Simulation summary

According to PET-OMAD-S (machine-learned potential), Pt3Pd2In in #70 has a lowest optical phonon at the zone centre (negative if imaginary) of 59.36 cm⁻¹.

According to DD-RSH-CAM, Sr2Al3GaSe8 in #6 (on the lattice of Ba2Al3GaSe8) has a theoretical band gap of 4.21 eV.

According to HSE06+D3(BJ), C14H16P2S6 in #2 (at 4 GPa) has a volume of 9.6 Å³ per atom.

At the MACE-MPA-0 (machine-learned potential) level, Ag5Si in #189 (remark: without LO-TO splitting) shows a highest zone-center phonon frequency of 168 cm⁻¹.

According to PBEsol, MgZnGa in #107 (remark: without LO-TO splitting) has a highest zone-center phonon frequency of 253 cm⁻¹.

According to PBEsol, SnGeSi6 in I-4 (+1.2% biaxial strain in the (100) plane) (remark: doubtful: the gap is so narrow that the bands may be inverted) has a mean electron effective mass of 0.26 electron masses.

According to r²SCAN, LiFeBr2I2 in #5 (remark: doubtful) has a hole mass (harmonic mean over directions) of 1.982 m_e.

According to r²SCAN, MnNiZn4Cd2 in #123 has a reflectance at 589 nm of 62.08 %, a refractive index at 589 nm of 3.152, an extinction coefficient at 589 nm of 4.001, a refractive index at 193 nm of 0.769 and an extinction coefficient at 193 nm of 2.099.

At the LDA level, rock-salt CdTe in #225 (+1.5% biaxial strain in the (110) plane, other dimensions held) shows a density of states within about 0.2 eV of the Fermi level of 0.528 states/eV per atom and a mean Fermi velocity of 5.490 10⁵ m/s.

At the PBEsol level, Mn2FePtPd2 in #99 (remark: not the ground state) shows a volume of 14.0 Å³ per atom.

At the HSE06 level, Mn3N2 in I4/mmm (+2% biaxial strain in the (001) plane) (remark: not the ground state) shows a theoretical band gap of 0.00 eV.

At the PBEsol level, BiAlB2O6 in #5 shows a shortest distance from B to its first shell of neighbours of 1.345 Å and a longest distance from B to its first shell of neighbours of 1.407 Å.

According to PET-OMat-S (machine-learned potential), Ag2CdSiSe2Te2 in Pm has a volume of 29.3 Å³ per atom.

At the LDA level, Mo2O2ICl7 in #1 (remark: doubtful) shows a hole mass (harmonic mean over directions) of 2.445 m_e.

At the PBEsol level, CaMg5Se6 in #12 (+1.6% biaxial strain in the (100) plane, other dimensions held) shows a mean electron effective mass of 0.34 electron masses.

At the MACE-MPA-0 (machine-learned potential) level, Zn4HgS4Te in #8 shows a volume of 22.8 Å³ per atom.

At the PBEsol+D3(BJ) level, HgZnS2 in #160 shows a formation energy of -0.54 eV per atom.

At the LAK level, Sb2O5 in #15 (remark: doubtful: it includes the strain energy of another functional's geometry) shows a formation energy of -1.59 eV per atom. Experimentally, it has a formation enthalpy of -980.7 kJ/mol (298 K).

At the HSEsol level, pyrite-type GeN2 in #205 shows a theoretical smallest direct gap of 4.337 eV.

At the rMS-RPBEl level, BeSe2 in #194 (at 2 GPa) shows a theoretical band gap of 0.00 eV.

According to PBEsol, AgC2N3 in #62 (+3% biaxial strain in the (001) plane) has an energy relative to the unstrained cell of 0.596 meV/atom and a mean in-plane stress, positive in tension of 0.340 GPa.

According to PET-MAD-S 1.6 (machine-learned potential), Sc2PSe in #59 has a bulk modulus of 82 GPa.

According to mBEEF, Sc2MnCo3 in #164 (on the lattice of Sc2MnRh3) has a density of states within about 0.2 eV of the Fermi level of 0.800 states/eV per atom, a spin polarisation near the Fermi level of -48.90 % and a largest spin moment on one atom of 3.665 μB.

According to MACE-MPA-0 (machine-learned potential), Hf2Cr2AlC3 in P63/mmc has a lowest optical phonon at the zone centre (negative if imaginary) of 45.48 cm⁻¹.

At the BEEF-vdW level, BaRu2Ge2 in #70 (at 1.5 GPa) shows a theoretical band gap of 0.00 eV.

At the GFN1-xTB (tight binding) level, Al6PAs5 in R3 shows a volume of 21.6 Å³ per atom.

According to PBEsol+SOC, CoPt2Ni in #123 has a density of states within about 0.2 eV of the Fermi level of 1.230 states/eV per atom, a largest spin moment on one atom of 1.828 μB and a largest orbital moment on one atom, in size of 0.066 μB.

At the AM05 level, Ta5Sb in Cmmm (remark: doubtful: it includes the strain energy of another functional's geometry) shows an energy relative to the P2/m structure of 3.48 meV/atom.

According to r²SCAN, Ba2In5Al3 in #115 (+1.5% biaxial strain in the (001) plane, other dimensions held) has an energy relative to the unstrained cell of 3.367 meV/atom and a mean in-plane stress, positive in tension of 1.397 GPa.

According to rev-vdW-DF2, MoO3 in #63 (-0.5% uniaxial strain along [010]) has a volume of 12.7 Å³ per atom. In the lab, unstrained MoO3 (Pnma) shows a volume of 12.69 Å³/atom (diffraction).

At the PET-OMat-S (machine-learned potential) level, Cd3N2 in #167 shows an elastic constant C44 of 28.91 GPa, a Poisson's ratio (Hill average) of 0.344, a longitudinal speed of sound in a polycrystal of 4.254 km/s, a transverse speed of sound in a polycrystal of 2.077 km/s and an elastic Debye temperature of 274.3 K.

At the r²SCAN level, Cs3NbO8 in #121 (on the lattice of Rb3NbO8) shows a bulk modulus of 62 GPa.